| compound | symmetry | system | experiment | method | remark | volume [Å³ per atom] |
|---|---|---|---|---|---|---|
| monoclinic CuZnGaSe3 | Cm, #8 | - | - | PET-OMat-S+D3(BJ) (machine-learned potential) | - | 22.1 |
| rhombohedral CdIn4P4Se | R3m, #160 | - | - | r²SCAN | - | 26.3 |
| Y2Co2Ga | Immm | - | - | HSE06 | - | 18.2 |
| monoclinic aluminum tantalate (AlTaO4) | C2/m, #12 | - | volume = 11.73 Å³/atom (diffraction) | r²SCAN | - | 11.7 |
| triclinic MgBeSn2P2As2 | P1, #1 | - | - | r²SCAN | - | 23.5 |
| monoclinic Ca6SeTe3S2 | C2, #5 | - | - | PBEsol | - | 27.2 |
| cubic Rh3Ir | Pm-3m, #221 | uniaxial strain ε = +3% along [001] | - | HSE06 | - | 13.8 |
| trigonal AlPGeS | P3m1, #156 | - | - | BEEF-vdW | - | 23.7 |
| tetragonal LaIrGaN | P4/nmm, #129 | - | - | r²SCAN | - | 17.5 |
| WRu2 | P63/mmc | - | - | PET-OMat-S (machine-learned potential) | - | 14.6 |
| rhombohedral ordered In0.2Al0.8N | R-3m, #166 | external pressure of 4 GPa | - | PET-MAD-S 1.6+D3(BJ) (machine-learned potential) | - | 8.9 |
| trigonal RbCdYBr6 | P312, #149 | - | - | r²SCAN | - | 38.1 |
| trigonal ordered Mg0.125Zn0.875O | P3m1, #156 | (0001) in-plane biaxial strain of +1.5% | - | rigid-ion Morse (force field) | - | 11.8 |
| tetragonal ScNb2Mn3 | P4/mmm, #123 | - | - | PET-OMat-S (machine-learned potential) | - | 14.9 |
| ZnZrF6 | R-3 | - | - | PET-MAD-S 1.6 (machine-learned potential) | - | 14.6 |
| tetragonal MgAgZn2 | I4/mmm, #139 | - | - | LDA | - | 15.0 |
| wurtzite cadmium sulfide | - | uniaxial strain ε = +2% along [0001] | unstrained CdS (P63mc): volume = 25.12 Å³/atom (diffraction) | optB88-vdW | - | 26.0 |
| rhombohedral BaSrLaTaO6 | R3, #146 | - | - | LDA | - | 15.1 |
| trigonal CaCd2As2 | P-3m1, #164 | - | volume = 23.99 Å³/atom (diffraction) | r²SCAN | - | 24.3 |
| SrLa2InN | P4/mmm | - | - | PBEsol | - | 26.6 |
| HgSe | Pnma | - | HgSe (F-43m): volume = 27.98 Å³/atom (diffraction) | PET-OMAD-S+D3(BJ) (machine-learned potential) | doubtful: it relaxed to a cell whose proportions differ from the given one's by over 8% | 24.8 |
| monoclinic Ni4CuAgAl6 | C2/m, #12 | - | - | SOGGA | - | 12.5 |
| tetragonal LaIrAl6 | P4/mmm, #123 | - | - | PBEsol | - | 19.1 |
| tetragonal NbCu2Al | P4mm, #99 | - | - | LDA | - | 13.3 |
| cubic Ba2LaVO6 | Fm-3m, #225 | - | - | PBEsol | - | 14.9 |
| monoclinic Rb4HCl2Br | P2/m, #10 | uniaxial strain ε = -1% along [100] | - | r²SCAN | - | 36.0 |
| Ir2GaAl | P4/mmm | - | - | PBEsol | - | 13.6 |
| Pt2AuAg3 | P4/mmm | at 3 GPa | - | vdW-DF-C09 | - | 16.0 |
| Ba3AsBr3 | Pm-3m | - | - | optB88-vdW | - | 40.2 |
| AgCuAl2Te4 | I-42m | - | - | PET-OMat-S+D3(BJ) (machine-learned potential) | - | 28.4 |
| HfNbTiN3 | P312 | - | - | r²SCAN | - | 11.0 |
| orthorhombic NH4At | Imm2, #44 | - | - | N12 | - | 18.1 |